SevenNet-l3i5 (machine-learned potential) predicts that PbTiO2Se in Pmm2 has an average volume per atom of 18.6 Å^3/atom. HSE06@PBE predicts that Mo2S3Se in P3m1 has a computed VBM–CBM gap of 1.16 eV. Measurements on Mo2S3Se (alloy, P63/mmc) find an optical gap of 1.79 eV (1 layer, photoluminescence). r2SCAN meta-GGA gives ordered In0.5Ga0.5P in Pmn2_1 (under biaxial strain of -2.25% in the (001) plane, other dimensions fixed) a strain energy per atom of 13.08 meV atom⁻¹ and an average in-plane stress (tensile positive) of -4.290 GPa. EAM (force field) predicts that the Fe-Ni compound Fe3Ni2 in C2/m ((100) plane strained biaxially by -1.2%) (remark: doubtful: this method may have relaxed the cell to another structure than the given one) has a strain energy per atom of 2.918 meV atom⁻¹ and an average in-plane stress (tensile positive) of -3.317 GPa. DFT (PBE) predicts that the Mn-Fe-Co compound MnFe4Co3 in Cmm2 has a total magnetic moment per atom of 2.10 Bohr magnetons per atom. B3LYP gives ordered Ge0.25Si0.75 in P-4m2 ((100) plane strained biaxially by -1.5%) a computed VBM–CBM gap of 1.60 eV. DFT-LDA gives the Mn-Cu-Zn-Al compound MnCuZnAl in P4mm (at 4 GPa) a D(E) averaged from about 0.2 eV below to about 0.2 eV above EF of 0.446 states/eV per atom, a ⟨vF⟩ of 4.250 10⁵ m/s, a spin polarization near the Fermi level of -25.82 % and a largest single-site spin moment (m_max) of 2.233 Bohr magnetons. MACE-MPA-0 (machine-learned potential) gives Cd3Mn2Te5 in R-3m (+0.75% uniaxial strain along [11-20]) (remark: not the ground state) an average volume per atom of 27.4 Å^3/atom.